According to HSE06, orthorhombic Mg2Hf5Zr3Zn2 (space group #44) has an atomic volume of 21.6 Å³ per atom.
At the PET-OMAD-S (machine-learned potential) level, tetragonal BaSrCl2Br2 (space group #99) shows an atomic volume of 32.1 Å³ per atom.
According to HSE06, orthorhombic GaAl3N2As2 (space group #35) has an atomic volume of 15.8 Å³ per atom.
According to PBEsol, hexagonal WMo3Ru4 (space group #187) has an atomic volume of 14.4 Å³ per atom.
According to r2SCAN, tetragonal Ni3Ge (space group #139) has an atomic volume of 11.0 Å³ per atom.
According to optB86b-vdW, orthorhombic AgZn2AlSe2S2 (space group #42) has an atomic volume of 22.1 Å³ per atom.
At the r2SCAN level, cubic Y6Al2C (space group #225) shows an atomic volume of 25.4 Å³ per atom.
According to r2SCAN, tetragonal MnNiCu2 (space group #119) has an atomic volume of 11.8 Å³ per atom.
At the r²SCAN+D3(BJ) level, monoclinic Ba2SiF8 (space group #12) shows an atomic volume of 16.4 Å³ per atom.
According to HSEsol, BaSrLaHfO6 (space group Cm) has an atomic volume of 15.7 Å³ per atom.
According to MS-PBEl, BaSrPb (space group F-43m) has an atomic volume of 48.7 Å³ per atom.
At the mBEEF level, orthorhombic Ag2SnSeTe2 (space group #36) shows an atomic volume of 31.8 Å³ per atom.
According to r2SCAN, cubic ScAuGe (space group #216) (uniaxially strained by +0.8% along [111]) has an atomic volume of 20.3 Å³ per atom. In the lab, unstrained ScAuGe (P63mc) shows a volume of 18.34 Å³/atom (diffraction).
According to HSE06, trigonal Li2BaCaAs2 (space group #164) has an atomic volume of 23.6 Å³ per atom.
At the rev-vdW-DF2 level, tetragonal RuNiCuAl3 (space group #99) shows an atomic volume of 12.9 Å³ per atom.
At the r2SCAN level, cubic BaSrLuBiO6 (space group #216) shows an atomic volume of 15.2 Å³ per atom.